Computed values

[HSE06@PBE] ZrGeO4 (zirconium orthogermanate) [P-4m2]: computed smallest direct gap = 2.390 eV
[HSE] cubic strontium titanium trioxide [Pm-3m], at a pressure of 5 GPa: computed smallest direct gap = 3.790 eV [experimental value: SrTiO3 (cubic perovskite, Pm-3m) at ambient pressure: smallest direct gap = 3.77 eV (single crystal, 300 K, spectroscopic ellipsometry)]
[GGA-PBEsol] ordered Al0.5Ga0.5PSe4 [C2]: computed smallest direct gap = 1.376 eV
[HSE06@PBE] cubic Hf3N4 [I-43d]: computed smallest direct gap = 2.096 eV [experimental value: band gap = 2.05 eV (soft X-ray absorption and emission spectroscopy)]
[GW (G₀W₀@PBEsol)] ordered Sn0.5Si0.5O2 [Cmmm], (001) biaxial strain, ε = -1%: computed smallest direct gap = 4.372 eV
[GGA-PBE] AlN (aluminium nitride), ultrathin sheet, both in-plane lattice constants changed by -1.6%: computed smallest direct gap = 3.693 eV
[r²SCAN] iridium niobium sulfide (IrNbS) [Pmn21] (remark: doubtful): computed smallest direct gap = 0.960 eV
[r²SCAN] ordered Cd0.5Hg0.5Te [P3m1]: computed smallest direct gap = 0.175 eV
[PBEsol+D3(BJ)] beta-carborundum, +3% (111) biaxial strain, out-of-plane dimension fixed: computed smallest direct gap = 4.262 eV [experimental value: unstrained SiC (cubic, F-43m): smallest direct gap = 6.0 eV (300 K)]
[GW (G₀W₀@PBE)] ilmenite-type ZnSiO3 [R-3]: computed smallest direct gap = 6.341 eV
[PBE0@PBE] SbSBr (antimony sulfide bromide) [Pnma], (100) biaxial strain, ε = +1.2%: computed smallest direct gap = 3.163 eV [experimental value: unstrained SbSBr (Pnma): band gap = 2.22 eV]
[LAK] indium aluminum nitride (InAl2N3) [Cc], (010) biaxial strain, ε = -0.75%: computed smallest direct gap = 2.940 eV